| crystal | symmetry | case | experimental value | theory | remark | result |
|---|---|---|---|---|---|---|
| SiGe | Cm, no. 8 | +0.8% equibiaxial strain in (010) | - | GGA-PBE | - | maximum first-shell bond length around silicon 2.448 Å; out-of-plane strain normal to (010) -0.339 % |
| Ga2AsBr | R3m | - | - | LDA | - | electron effective mass 0.39 m_0 |
| Bi3Te2Se | P3m1, no. 156 | -0.8% equibiaxial strain in (0001) | - | PBE+D3(BJ) | - | volume per atom 32 Å³ per atom |
| ZnAl2O4 spinel | Fd-3m, no. 227 | - | formation enthalpy -2067 kJ/mol (cubic) | LDA | - | formation energy -3.0 eV atom⁻¹ |
| MgSiSb2 | R-3m, no. 166 | - | - | WC | - | density of electronic states g(E) within roughly 0.2 eV on either side of the Fermi level 0.552 states/eV per atom; ⟨vF⟩ 6.947 10⁵ m/s |
| Ti4B3C | Pm, no. 6 | +0.8% equibiaxial strain in (001) | - | GGA-PBE | - | density of electronic states g(E) within roughly 0.2 eV on either side of the Fermi level 0.478 states/eV per atom; E(ε) − E(0) 1.957 meV/atom; average of the two in-plane principal stresses (tension taken as positive) 3.863 GPa |
| zinc-blende GaAs | F-43m, no. 216 | -1.2% equibiaxial strain in (110) | unstrained GaAs (F-43m): band gap 1.42 eV (298 K, direct) | GGA-PBEsol | - | calculated lowest direct band-gap energy E_dir 0.166 eV |
| MgCo7O8 | Cm, no. 8 | - | - | PBE+U | - | volume per atom 12 Å³ per atom |
| ZnSiN2 | P3m1 | - | ZnSiN2 (Pna21): refractive index 2.179 (film, at 676.4 nm, in the basal plane, TE min guided mode, assumed to be n_x) | GGA-PBEsol | doubtful | ⟨ε∞⟩ 6.017; direction-averaged n(0) 2.453 |
| LaBiSc2O6 | R32 | - | - | GGA-PBEsol | - | orientationally averaged effective hole mass (harmonic average) 3.083 m_0 |
| Zn4TeSSe2 | P3m1, no. 156 | -2% equibiaxial strain in (0001) | - | r²SCAN | - | cell length a 3.956 Å; c lattice constant 40.18 Å; crystallographic density Dx 5.299 g/cm³; ⟨dNN⟩ 2.418 Å; min. Te–1NN distance 2.542 Å; maximum first-shell bond length around tellurium 2.630 Å |
| Fe6GaSn | P-6m2, no. 187 | AFM, alternating (0001) planes | - | LDA | - | net magnetic moment μ 0.0 μB per atom |
| CCr2 | P-3m1, no. 164 | - | - | MACE-MPA-0 (machine-learned potential) | - | min. optical phonon freq. at Γ (imag. as negative) 244.8 1/cm |
| Ge2BiSbTe5 | Cm, no. 8 | -2.25% equibiaxial strain in (001) | - | HSE06 | - | calculated lowest direct band-gap energy E_dir 0.479 eV |
| Al3P2As | Imm2, no. 44 | - | - | PET-OMat-S (machine-learned potential) | without LO-TO splitting | highest phonon wavenumber at q = 0 (without LO–TO splitting) 424 1/cm |
| Ti6NbN7 | R-3m, no. 166 | ε_[0001] = -0.75%, uniaxial | - | r²SCAN | - | density of electronic states g(E) within roughly 0.4 eV on either side of the Fermi level 0.419 states/eV per atom |
| SnSiO4 | P63mc, no. 186 | - | - | GGA-PBEsol | - | volume per atom 22 Å³ per atom |
| NiCuSn | P3m1, no. 156 | - | - | r²SCAN | - | volume per atom 17 Å³ per atom |
| CuAu-ordered GaAlN2 | P-4m2 | +3% uniaxial strain along [001] | - | GGA-PBE | - | cell length a 3.137 Å; c lattice constant 4.596 Å; crystallographic density Dx 4.578 g/cm³; ⟨dNN⟩ 1.929 Å; min. Ga–1NN distance 1.976 Å; maximum first-shell bond length around gallium 1.976 Å |
| HfSnS4 | - | nanosheet, in the TiSnS4 lattice | - | HSE06 | - | ionization potential 7.0 eV |
| Sn3Si5 | P-43m, no. 215 | ε_[111] = +2.4%, uniaxial | - | r²SCAN | - | E(ε) − E(0) 5.951 meV/atom; σ_uniaxial (tensile > 0) 3.163 GPa |
| NaLiNb2O6 | R3, no. 146 | - | - | WC | doubtful: it includes the strain energy of another functional's geometry | formation energy -2.6 eV atom⁻¹ |
| WMoO6 | P4cc, no. 103 | -1.6% equibiaxial strain in (001) | - | GGA-PBEsol | without LO-TO splitting | highest phonon wavenumber at q = 0 (without LO–TO splitting) 1037 1/cm |
| TaCrN2 | P-6m2, no. 187 | - | - | GGA-PBEsol | not the ground state | density of electronic states g(E) within roughly 0.2 eV on either side of the Fermi level 0.607 states/eV per atom; ⟨vF⟩ 1.921 10⁵ m/s; spin polarization ratio near the Fermi energy 80.48 %; largest single-site spin moment (m_max) 0.947 Bohr magnetons |
| Ag2Cu2Al | R3m, no. 160 | ε_[0001] = +1.2%, uniaxial | - | EAM (force field) | - | E(ε) − E(0) 0.740 meV/atom; σ_uniaxial (tensile > 0) 1.290 GPa |
| 14H-SiC | - | -1.6% equibiaxial strain in (0001) | - | GFN1-xTB (tight binding) | - | E(ε) − E(0) 9.136 meV/atom; average of the two in-plane principal stresses (tension taken as positive) -8.306 GPa |
| Hf3TiO8 | P2/m, no. 10 | +1% equibiaxial strain in (100) | - | MACE-MPA-0 (machine-learned potential) | - | volume per atom 12 Å³ per atom |
| SrCaNi4As4 | C2/m, no. 12 | ε_[100] = +3%, uniaxial | - | GGA-PBEsol | - | density of electronic states g(E) within roughly 0.2 eV on either side of the Fermi level 0.562 states/eV per atom; E(ε) − E(0) 4.451 meV/atom; σ_uniaxial (tensile > 0) 2.702 GPa |
| Hf3SnO8 | Amm2 | +0.75% uniaxial strain along [001] | - | GGA-PBE | - | E(ε) − E(0) 0.351 meV/atom; σ_uniaxial (tensile > 0) 1.665 GPa |
| hexagonal MoP | - | +2.4% equibiaxial strain in (0001) | unstrained MoP (P-6m2): highest zone-centre phonon 409 cm⁻¹ (single crystal, Raman at room temperature) | SevenNet-l3i5 (machine-learned potential) | without LO-TO splitting | highest phonon wavenumber at q = 0 (without LO–TO splitting) 361 1/cm |
| α-cristobalite-like CO2 | - | - | - | MACE-MPA-0 (machine-learned potential) | - | energy relative to the C2 phase -7.25 meV/atom |
| CoPt2Ni | I-4m2 | - | - | SevenNet-l3i5 (machine-learned potential) | - | min. optical phonon freq. at Γ (imag. as negative) 123.1 1/cm |